Calculated properties

formula & symmetry & system & experiment & theory & remark & result \\
\hline
Sn$_4$CuPdNi$_2$ & P2/m, #10 & - & - & r2SCAN & - & E$_f$ -0.22 eV/atom \\
GeSiO4 & I-4 & - & - & PBEsol & doubtful & m$_h$* (harmonic average over directions) 5.455 m_e \\
Hf2S3Se & - & sheet & - & PBEsol & - & m$_h$* (harmonic average over directions) 0.205 m_e \\
Ta$_3$Si & P4$_2$/n, #86 & under uniaxial strain of +0.8% in the [001] direction & - & PET-OMAD-S (machine-learned potential) & - & strain energy 0.662 meV per atom; stress along the uniaxial loading direction (positive for tension) 1.564 GPa \\
Ni$_4$LuSrO$_7$ & Cmc2$_1$, #36 & - & - & PBE+U & - & lattice parameter a 6.234 angstrom; cell length b 10.59 angstrom; c lattice constant 10.34 angstrom \\
Ir$_2$Pt$_2$GeSi$_3$ & Pm, #6 & - & - & PBE & - & mean bond length between the Ir site and its 10 nearest neighbours 2.667 angstrom \\
Ni$_2$Co$_3$Ru$_5$ & Cmmm, #65 & - & - & PBE & - & volume 12.3 Å³ per atom \\
AuIrRb$_4$C$_4$ & P-3m1, #164 & - & - & PBE & - & E$_f$ 0.09 eV/atom \\
Ni3Ag3Sn2 & Pmm2 & +1.6% uniaxial strain along [001], other dimensions held & - & PBE & - & average DOS within approximately ±0.2 eV of the Fermi level 0.615 states/eV per atom; strain energy 1.082 meV per atom; stress along the uniaxial loading direction (positive for tension) 1.519 GPa \\
Fe$_2$ErSi$_3$ & I4/mmm, #139 & - & - & PBE & - & lattice parameter a 3.918 angstrom; c lattice constant 23.67 angstrom \\
anti-NiAs-type niobium(III) nitride & - & under uniaxial strain of -0.8% in the [1-100] direction & unstrained NbN (P63/mmc): volume 10.55 Å³/atom (diffraction) & MACE-MPA-0 (machine-learned potential) & - & volume 10.9 Å³ per atom \\
AuK$_2$Cl$_3$ & P-3m1, #164 & - & - & SevenNet-l3i5 (machine-learned potential) & - & E$_f$ -1.27 eV/atom \\
NiMn$_2$O$_3$ & P-3m1, #164 & - & - & optB88-vdW & - & total magnetic moment per atom 0.00 μ_B/atom \\
MnSe (manganese monoselenide) & I-4m2, #119 & (110) biaxial strain, ε$_∥$ = +2%, ε$_⊥$ = 0 & - & HSE06 & - & maximum spin magnetic moment on a single atom 4.364 μ_B \\
ZnLaSb$_2$ & P4/nmm, #129 & - & - & PBEsol & - & average DOS within approximately ±0.2 eV of the Fermi level 0.408 states/eV per atom \\
V3Tl2O8 & P4bm & - & - & PBE+U & - & calculated band gap on the k-point mesh, which may exceed the true gap (0 if below 0.1 eV) 2.13 eV \\